At the rVV10 level, WMoO6 (space group Pm) shows an a of 3.876 Å, a lattice parameter b of 3.746 Å, a length of lattice vector c of 7.290 Å, a mass density of 6.062 g/cm^3, an average nearest-neighbor distance of 1.791 Å and a cell angle beta (conventional cell) of 103.4 degrees.

At the DFT-PBEsol level, ordered Sn0.2Si0.8C (space group I-4m2) shows an a of 3.169 Å, a length of lattice vector c of 22.55 Å, a mass density of 4.270 g/cm^3 and an average nearest-neighbor distance of 1.922 Å.

According to DFT-PBEsol, Cs2SrV4O12 (space group P4/mmm) (at 3 GPa) has an a of 7.786 Å, a length of lattice vector c of 5.468 Å, a mass density of 3.753 g/cm^3, an average nearest-neighbor distance of 1.876 Å, a minimum first-shell coordination distance d_min of V of 1.642 Å and a longest center-to-vertex distance in the V coordination polyhedron of 1.780 Å. In experiments on Cs2SrV4O12 (P4/mmm) at ambient pressure, a = 7.918, c = 5.578 Å (diffraction).

At the DFT-r2SCAN level, Sr4In2PN (space group Amm2) shows an a of 5.506 Å, a lattice parameter b of 3.914 Å, a length of lattice vector c of 22.37 Å, a mass density of 4.306 g/cm^3 and an average nearest-neighbor distance of 2.837 Å.

According to DFT-PBEsol, HfSn2SiO8 (space group Cmm2) (-0.75% uniaxial strain along [010]) has an a of 6.551 Å, a lattice parameter b of 6.521 Å, a length of lattice vector c of 6.186 Å, a mass density of 7.189 g/cm^3, an average nearest-neighbor distance of 1.907 Å and a minimum first-shell coordination distance d_min of Si of 1.812 Å.

At the PBE+U level, Rb4Mn3ZnF12 (space group Im-3m) shows an a of 8.560 Å.

At the DFT-PBEsol level, Li5AsCl2 (space group R-3m) (at 6 GPa) shows an a of 4.000 Å, a length of lattice vector c of 26.45 Å, a mass density of 2.454 g/cm^3, an average nearest-neighbor distance of 2.406 Å and a mean distance d_avg of the 8 nearest atoms from the As site of 2.362 Å.

At the PBE+D3(BJ) level, 2H-SnS2 (biaxially strained by +2.4% in the (0001) plane) shows an a of 3.755 Å, a length of lattice vector c of 5.662 Å, a mass density of 4.390 g/cm^3, an average nearest-neighbor distance of 2.607 Å, a minimum first-shell coordination distance d_min of S of 2.607 Å and a longest center-to-vertex distance in the S coordination polyhedron of 2.607 Å. As measured, unstrained SnS2 (CdI2 type, P-3m1) has a = 3.643 Å (single crystal). As measured, unstrained SnS2 (hexagonal, P-3m1) has a density of 4.5 g/cm³.

According to DFT-PBEsol, KScTi2O6 (space group I-42m) (at 12 GPa) has an a of 5.169 Å, a length of lattice vector c of 7.714 Å, a mass density of 4.444 g/cm^3, an average nearest-neighbor distance of 2.005 Å, a minimum first-shell coordination distance d_min of O of 1.922 Å and a longest center-to-vertex distance in the O coordination polyhedron of 2.100 Å.

According to DFT-PBEsol, LiSbS2 (space group C2/c) (biaxially strained by -0.5% in the (100) plane) has an a of 7.592 Å, a lattice parameter b of 7.558 Å, a length of lattice vector c of 6.616 Å, a mass density of 4.095 g/cm^3, an average nearest-neighbor distance of 2.640 Å and a minimum first-shell coordination distance d_min of Li of 2.670 Å. Measurements on LiSbS2 (C2/c) find a = 8.021, b = 7.924, c = 6.699 Å (293 K, powder X-ray diffraction, on the paper's own axes).

According to PBE+D3(BJ), ordered FeS0.75Te0.25 (space group P4mm) has an a of 3.615 Å, a length of lattice vector c of 10.17 Å, a mass density of 5.585 g/cm^3, an average nearest-neighbor distance of 2.192 Å, a minimum first-shell coordination distance d_min of Te of 2.470 Å and a longest center-to-vertex distance in the Te coordination polyhedron of 2.470 Å.

At the DFT-PBEsol level, half-Heusler TiNiSb shows an a of 5.873 Å, a mass density of 7.488 g/cm^3 and an average nearest-neighbor distance of 2.543 Å. Experiment gives it a = 5.872 Å (diffraction).